With MACE-MPA-0+D3(BJ) (machine-learned potential), we obtain for KMg<sub>4</sub>Sb<sub>3</sub> [No. 166] (+3% equibiaxial strain in (0001), other strain components zero) (remark: without LO-TO splitting) a top optical phonon of 282 cm⁻¹.

Calculations on vacancy-ordered double perovskite cesium hexachlorotitanate with PBEsol yield an energy of formation of -1.9 eV per atom. In the lab, it shows a formation enthalpy of -1797 kJ/mol, or -2.069 eV/atom.

Calculations on Ta<sub>4</sub>Cr<sub>3</sub> [No. 191] (uniaxial strain ε = +2.4% along [0001]) with PBEsol (remark: without LO-TO splitting) yield a top optical phonon of 308 cm⁻¹.

Calculations on K<sub>2</sub>O (potassium oxide) [No. 62] with MACE-MPA-0 (machine-learned potential) (remark: without LO-TO splitting) yield a top optical phonon of 274 cm⁻¹.

With LDA, we obtain for Sr3Lu2O5Te [P4/mmm] a calculated smallest direct gap of 2.295 eV.

Calculations on Sc<sub>4</sub>N<sub>2</sub>O<sub>3</sub> [No. 12] with PBEsol yield an elastic Debye temperature of 661.4 K.

With PBEsol, we obtain for Be<sub>4</sub>Te<sub>3</sub>O [No. 215] a bulk modulus of 78 GPa.

With PBEsol, we obtain for kesterite Ag2ZnGeS4 (in the Ag2ZnSiS4 lattice) a lowest optical phonon at the zone centre (negative if imaginary) of 19.10 cm⁻¹.

Calculations on CaCuF6 [R-3] (-1.6% biaxial strain in the (0001) plane) with HSE06 yield an energy relative to the unstrained cell of 0.064 meV/atom and a mean in-plane stress, positive in tension of -0.246 GPa.

With PBEsol, we obtain for Ag<sub>2</sub>RhCu [No. 99] (in the Ir<sub>2</sub>RhCu lattice) a resistivity from phonons at 300 K (in the basal plane) of 10.40 μΩ cm, a resistivity from phonons at 300 K (along c) of 14.84 μΩ cm, an electron-phonon coupling constant λ of 0.228 and an electrons' mean free path at 300 K of 9.142 nm.

Calculations on CaIn2O4 [Fd-3m] with r2SCAN yield a static permittivity of 9.

With EAM (force field), we obtain for TiAg [No. 51] ((010)-plane biaxial strain: -2.4%) a volume of 17 Å³ per atom. In experiments on unstrained TiAg (P4/mmm), the volume is 17.17 Å³/atom (diffraction).